First-principles data

formula	space group	case	method	remark	atomic volume [Å³/atom]	measured
WTi2VO8	Pmmm	-1% uniaxial strain along [100]	PBE	-	10.8	-
In2PAs	P3m1	-	PBE	-	28.0	-
aluminium sulfide	P6_1	2 GPa	LDA	-	19.3	-
CoRuNb	Imma	-	PBEsol	-	13.7	-
orthorhombic barium orthosilicate	Pnma	4 GPa	rigid-ion Morse (force field)	-	15.6	Ba2SiO4 (Pnma) at ambient pressure: volume = 15.84 Å³/atom (diffraction)
MnTe	P63/mmc	-	SevenNet-0 (machine-learned potential)	doubtful: it relaxed to a cell whose proportions differ from the given one's by over 8%	22.9	volume = 24.89 Å³/atom (diffraction)
M'-yttrium tantalate	P2/c	5 GPa	SevenNet-0+D3(BJ) (machine-learned potential)	-	12.0	YTaO4 (P2/c) at ambient pressure: volume = 12.21 Å³/atom (diffraction)
ScGa2BP4	Pm	-	PBE	-	19.6	-
In3PAsSb	Cm	(100)-plane biaxial strain: +2.4%	PBE	-	32.1	-
potassium yttrium tetrafluoride	R-3m	-	PBEsol	-	15.7	KYF4 (P32): volume = 16.39 Å³/atom (293 K, diffraction)
Zn2SeTe	R3m	-	PBEsol	-	25.1	-
NaAgCl2	P4/mmm	-	PBEsol	-	20.8	-
cubic calcium zirconate	-	1.5 GPa	PBEsol	-	13.6	CaZrO3 (Pm-3m) at ambient pressure: volume = 12.99 Å³/atom (diffraction)
SnZnCdO4	Pmma	(001)-plane biaxial strain: +1.6%	PBE	-	13.6	-
SnZrS3Te	P3m1	-	PBE+D3(BJ)	-	24.1	-
PbTe	P63/mmc	-	r2SCAN	-	35.2	PbTe (Fm-3m): volume = 33.90 Å³/atom (diffraction)
ZnMg2O3	Immm	-	MACE-MPA-0 (machine-learned potential)	-	9.8	-
Ag9CuIn2Sn4	Cm	-	LAK	-	21.6	-
AgNaSe	P4/nmm	-	rev-vdW-DF2	-	23.4	-
CSi5	P3m1	-	GFN1-xTB (tight binding)	-	18.3	-
Co2FeV3C	Fd-3m	-	PBE	-	11.0	-
Ti2ZrPb3O9	Cmmm	-	PBEsol	-	12.8	-
L12 Pt3Sc	-	-	r2SCAN+rVV10	-	15.7	volume = 15.45 Å³/atom (diffraction)
CuGaInO4	R3m	-1.5% [11-20] uniaxial strain	PBE	-	12.0	-
Mo3WS8	Imm2	(010)-plane biaxial strain: -1%	PET-OMat-S+D3(BJ) (machine-learned potential)	-	17.3	-
IrNi	P4/mmm	-	PBE	-	12.8	-
NbV3O8	Cmmm	-	PBE	-	10.5	-
Ga2PSb	P-4m2	(001)-plane biaxial strain: -1.2%	PBE	-	24.8	-
Sn3Sc5	P6_3/mcm	-	PBE	-	23.6	volume = 22.85 Å³/atom (diffraction)
VGeSi	I4mm	-	r2SCAN	-	13.5	-
SnSi2Ge3	Cm	Imm2 order	LAK	-	24.6	-
Pb3Fe2Tm12	I4/mmm	-	PBE	-	26.8	-